{"compound": "NiCoFe2B2", "space_group": "Cm", "method": "DFT-PBEsol", "calculated energy band gap [eV]": 0.00}
{"compound": "GaInNAs(11-20) surface", "space_group": "P3m1", "system": "3.8 Å thick film", "method": "revPBE", "calculated energy band gap [eV]": 1.75}
{"compound": "KScO2", "space_group": "R-3m", "system": "(11-20) surface, 8.0 Å film", "method": "DFT (LDA)", "calculated energy band gap [eV]": 2.62}
{"compound": "TiHf5C6(1 0 0) surface", "space_group": "C2/m", "system": "9.7 Å thick film", "method": "DFT-PBEsol", "calculated energy band gap [eV]": 0.00}
{"compound": "SrCdSi3", "space_group": "I4mm", "system": "(100) surface, 9.3 Å film", "method": "DFT-PBEsol", "calculated energy band gap [eV]": 0.00}
{"compound": "lautite (CuAsS)", "space_group": "Pnma", "system": "(010) surface, 5.6 Å film", "method": "DFT-PBEsol", "calculated energy band gap [eV]": 0.88}
{"compound": "Pt2SSe2Te", "space_group": "P3m1", "system": "sheet, 1 layer", "method": "DFT (LDA)", "remark": "doubtful: the gap is so narrow that the bands may be crossed or inverted", "calculated energy band gap [eV]": 0.07}
{"compound": "SnSSe", "space_group": "P3m1", "measured": "SnSSe (alloy, P-3m1): band gap 1.59 eV (nanostructure, diffuse reflectance)", "method": "DFT (LDA)", "calculated energy band gap [eV]": 0.57}